Task: estimate the DFT-r2SCAN result for Zr2Ti4FeAs2 in Amm2.
Answer: density 6.326 g/cm³, mean NN distance 2.596 Å, length of lattice vector a 3.379 Å, lattice parameter b 12.47 Å, cell length c 7.218 Å and mean distance between the Ti site and its first-shell neighbors 2.972 Å

Task: estimate the DFT (LDA) result for PtNb2Se6 in C2/m (remark: doubtful: it includes the strain energy of another functional's geometry).
Answer: formation energy per atom -0.6 eV/atom

Q: What does DFT-r2SCAN give for Hf5Ga3 in P6_3/mcm?
A: The length of lattice vector a is 7.943 Å, the cell length c is 5.675 Å, the density is 11.80 g/cm³, the mean NN distance is 2.751 Å, the smallest first-neighbour distance of gallium is 2.725 Å and the longest Ga–X distance (X = first-shell neighbor) is 3.312 Å.
Experimentally, it has a = 7.962, c = 5.677 Å (diffraction).

Task: estimate the DFT-PBEsol result for InPbIO6 in P312.
Answer: V/N 15 Å3/atom

Q: What does DFT-PBEsol give for InGa3Al3As7 in R3m?
A: The formation energy per atom is -0.3 eV/atom.

Task: estimate the CHGNet 0.3.0 (machine-learned potential) result for Pt3Ni4Cu in I4/mmm (at 15 GPa).
Answer: V/N 12 Å3/atom

Task: estimate the DFT-HSE06 result for hexagonal LiO in P6_3/mmc (P63/mmc symmetry prior to optimization).
Answer: calculated band gap 4.4 eV
In experiments on LiO (P63/mmc), the optical gap is 3.0 eV (powder, 295 K, UV/Vis diffuse reflectance).

Q: What does SevenNet-0 (machine-learned potential) give for ZnBi2 in P6/mmm (remark: doubtful: it relaxed to a cell whose proportions differ from the given one's by over 8%)?
A: The V/N is 30 Å3/atom.